Computed values

1. CdMnSe2 (space group P3m1): PBEsol largest local magnetic moment (spin contribution) 4.184 μ_B
2. GaLiAsCl (space group I2₁2₁2₁): HSE06 computed lowest direct bandgap 1.907 eV
3. SnFeMn (space group P6₃/mmc): SevenNet-0 (machine-learned potential) lowest ω_opt(Γ) (< 0 if imaginary) -63.64 1/cm
4. Hg₂Cd₃Te₅ (space group R3m), at 1 GPa: PBE volume per atom 36 Å3/atom
5. Ga₂Mg₄O₇ (space group P6₃/mmc), at 16 GPa: r²SCAN+rVV10 computed lowest direct bandgap 3.897 eV
6. Li2TaNbO6 (space group R3), -2% uniaxial strain along [0001]: PBEsol computed lowest direct bandgap 3.569 eV
7. HfTiCN (space group P4/mmm), -1.6% uniaxial strain along [001]: PBE computed energy gap 0.0 eV
8. NiAs-type SnCu (space group P63/mmc): r2SCAN volume per atom 19 Å3/atom; vs observed: volume 19.33 Å³/atom (diffraction)